{"formula": "Mn3Sn (0001) surface", "sg": "P6_3/mmc", "case": "film thickness 8.5 Å", "xc": "PW91", "work function [eV]": 4.22}
{"formula": "TaSi2", "case": "slab cut parallel to the (0001) plane, slab thickness of about 9 Å", "xc": "DFT-PBEsol", "work function [eV]": 4.26}
{"formula": "Ni2GaSb (100) surface", "sg": "Pmn2_1", "case": "film thickness 7.3 Å", "xc": "DFT-PBE", "work function [eV]": 4.52}
{"formula": "TaNb3N4", "sg": "Imm2", "case": "(100) surface, 7.4 Å film", "xc": "DFT-PBEsol", "work function [eV]": 4.05}
{"formula": "PtPdGeSi", "sg": "P21/m", "case": "(010) surface, 5.4 Å film", "xc": "DFT-PBEsol", "work function [eV]": 4.59}
{"formula": "SnSTe", "sg": "P3m1", "case": "two-dimensional structure, 4-layer slab", "xc": "DFT (LDA)", "work function [eV]": 5.70}
{"formula": "ordered PtGe0.5Si0.5 (010) surface", "sg": "P2_1/m", "case": "film thickness 5.5 Å", "xc": "DFT (LDA)", "work function [eV]": 5.03}
{"formula": "alpha-Fe (001) surface", "case": "film thickness 9.8 Å", "xc": "DFT-PBE", "work function [eV]": 3.56, "experimental value": "work function 4.67 eV ((001) face)"}
{"formula": "Lu", "sg": "P63/mmc", "case": "(0001) surface, 16.1 Å film", "xc": "r²SCAN+D3(BJ)", "work function [eV]": 3.52, "experimental value": "Lu (hcp, P63/mmc): work function 3.3 eV"}
{"formula": "NbWSi4", "case": "slab cut parallel to the (010) plane, t_film ≈ 12 Å, surface ∥ parent {001}_tet", "xc": "DFT-PBE", "work function [eV]": 4.31}
{"formula": "Pb3Si2C3", "case": "As substituting for Pb (next to 1 C) in a sheet, 16.7% As", "xc": "optB88-vdW", "remark": "doubtful", "work function [eV]": 4.13}
{"formula": "1T-TiSe2", "case": "two-dimensional structure, 2-layer slab", "xc": "DFT (LDA)", "remark": "doubtful", "work function [eV]": 5.54}
{"formula": "MoPt2", "sg": "Immm", "case": "(001) surface, 16.5 Å film", "xc": "r²SCAN+rVV10", "work function [eV]": 5.58}
{"formula": "Ca4PSbO (100) surface", "sg": "I4mm", "case": "film thickness 6.8 Å", "xc": "DFT-PBEsol", "work function [eV]": 3.39}
{"formula": "Sn2Ge2Se7O", "case": "two-dimensional structure", "xc": "DFT-PBE", "remark": "doubtful", "work function [eV]": 5.76}
{"formula": "Ni2GeSi", "sg": "Pmn21", "case": "(010) surface, 10.5 Å film", "xc": "DFT-PBEsol", "work function [eV]": 4.71}